DFT results

Task: estimate the PBEsol result for MgZn₃S₂Se₂ in R3m (-1% uniaxial strain along [0001]).
Answer: volume 21.5 Å³ per atom

Task: estimate the HSE06 result for VNi intermetallic in Pm3̄m (remark: doubtful).
Answer: volume 12.6 Å³ per atom

As measured, CuCrO2 (delafossite 3R, R-3m) has a formation enthalpy of -670.8 kJ/mol (powder, 298 K, third-law analysis of literature emf data with measured heat capacity).
Task: estimate the PBEsol result for CuCrO₂ (cuprous chromite) in Cmcm.
Answer: formation energy -1.44 eV per atom

Q: What does GW (G₀W₀@PBE) give for AlVO₄ (aluminum orthovanadate) in F4̄3m (at 3 GPa)?
A: The calculated band gap is 6.60 eV.

Q: What does r2SCAN give for Na₂SiGeH₆ in Pm?
A: The density is 1.878 g/cm³, the mean distance to the nearest neighbour is 1.741 Å, the lattice constant a is 4.451 Å, the lattice constant b is 4.954 Å, the lattice constant c is 6.166 Å and the β of the conventional cell is 96.62 °.

Task: estimate the DD-r2SCANH result for H₄SnNCl₃ in R3.
Answer: calculated band gap 4.66 eV

Q: What does TM give for Y₄Te₃Se₄ in C2/m (remark: doubtful)?
A: The hole mass (harmonic mean over directions) is 0.368 m_e.

Task: estimate the PBEsol result for LaAu₂Sn₂ intermetallic in I4/mmm.
Answer: density of states within about 0.2 eV of the Fermi level 0.325 states/eV per atom

Q: What does r2SCAN give for MnFe3Co2Ni2 in C222 (remark: doubtful: it relaxed to a cell whose proportions differ from the given one's by over 8%)?
A: The density of states within about 0.4 eV of the Fermi level is 0.644 states/eV per atom, the spin polarisation near the Fermi level is -56.79 %, the highest zone-centre vibration of the computed cell is 327.6 cm⁻¹, the largest spin moment on one atom is 3.579 μB and the energy of mixing from Mn2CoNi and Fe2CoNi in the I-4m2 structure is -10.67 meV/atom.

Q: What does r2SCAN+rVV10 give for the scandium tantalum niobium oxide Sc₆TaNbO₂ in Fm3̄m?
A: The volume is 17.2 Å³ per atom.

Q: What does r2SCAN give for Ba2CaSe3 in P-3m1 (remark: without LO-TO splitting)?
A: The highest zone-center phonon is 214 cm⁻¹.

Task: estimate the PBEsol result for MgZrZn intermetallic in P4/nmm (+1.2% biaxial strain in the (001) plane).
Answer: calculated band gap 0.00 eV

Task: estimate the r2SCAN+rVV10 result for Ti₄STe₇ in P3m1.
Answer: elastic constant C44 8.52 GPa and Poisson's ratio (Hill average) 0.277

Q: What does HSE06 give for MgZn₂SeTe₂ in Imm2 (+4.5% shear strain between [100] and [010])?
A: The calculated band gap is 2.50 eV.

Task: estimate the PBEsol result for Ba2LiO2Br in R-3m.
Answer: static dielectric constant 8.9

Task: estimate the M05-2X result for SbAsTe₃ in Cm.
Answer: calculated band gap 2.32 eV